| Compound | Space group | Case | measured | Theory | Remark | Result |
|---|---|---|---|---|---|---|
| InGaPSb | R3m | (11-20) surface, 6.4 Å film | - | DFT (PBE) | - | surface energy 0.3 J/m2 |
| tetragonal ordered Hf0.5Ti0.5C | #123 | - | - | WC | - | density of states within about 0.4 eV of the Fermi level 0.156 states/eV per atom |
| WP2 | C2/m | (100) surface, 11.2 Å film | bulk WP2 (Cmc21): band gap = 0 eV (a metal, no gap) | r2SCAN meta-GGA | - | calculated band gap 0.0 eV |
| monoclinic ordered InTe0.25Se0.25S0.5 | #6 | two-dimensional crystal, 1L nanosheet | - | rev-vdW-DF2 | doubtful | ionization energy 5.8 eV |
| monoclinic MnFe6 | #12 | (001)-oriented surface, 11.3-Å-thick slab | - | DFT (PBE) | doubtful | density of states within about 0.2 eV of the Fermi level 1.252 states/eV per atom; spin polarisation near the Fermi level -7.69 %; largest spin moment on one atom 2.679 μB |
| rhombohedral antimony tritelluride (Sb2Te3) | #166 | two-dimensional crystal, N = 2 layers | - | DFT-LDA | - | electron affinity 4.5 eV |
| diamond cubic Si | Fd-3m | (001) surface, 4.1 Å film, hydrogen-capped | bulk Si (diamond, Fd-3m): band gap = 1.11 eV (298 K) | DFT (PBE) | - | calculated band gap 2.3 eV |
| orthorhombic ordered W0.5Mo0.5Te2 | #59 | two-dimensional crystal, N = 2 layers | - | rVV10 | - | ionization energy 4.9 eV |
| monoclinic ordered W0.5Mo0.5Se1.75Te0.25 | #6 | Mo(Se) (q = 0) (site 2 of 7), 24-atom host supercell, chemical potentials taken from the elemental phases | - | rev-vdW-DF2 | - | defect formation energy 4.8 eV |
| monoclinic ordered AlP0.5As0.5 | #6 | - | - | GFN1-xTB (tight binding) | - | shear modulus (Hill average) 33.53 GPa; Young's modulus (Hill average) 86.57 GPa; Poisson's ratio (Hill average) 0.291; Vickers hardness (empirical estimate) 5.063 GPa |
| InGa2As2Sb | P3m1 | neutral In-on-As antisite (next to 3 Ga and 1 In), 24-atom cell | - | DFT (PBE) | - | density of states within about 0.4 eV of the Fermi level 0.223 states/eV per atom |
| tetragonal Ge2Si | #139 | two-dimensional crystal, 1L nanosheet | - | rev-vdW-DF2 | doubtful | density of states within about 0.2 eV of the Fermi level 0.457 states/eV per atom |
| Bi4Sb2Te9 | - | sheet | - | BLYP | - | electron affinity 4.0 eV |
| Na3As-type trisodium phosphide | - | (0001)-oriented surface, 4.4-Å-thick slab | - | DFT (PBE) | - | calculated band gap 0.5 eV |
| Cd2SnGeO6 | R3 | Al substituting for Ge, 1 in 4 | - | PBE+D3(BJ) | doubtful: the moment doesn't fit the electron count, so bands are partly filled on this k-mesh | net spin moment of the cell 0.587 μB; largest spin moment on one atom 0.038 μB |
| tetragonal Li4BaN2 | #141 | (110)-oriented surface, 5.5-Å-thick slab | - | PBE+D4 | doubtful: it includes the strain energy of another functional's geometry | surface energy 1.0 J/m2 |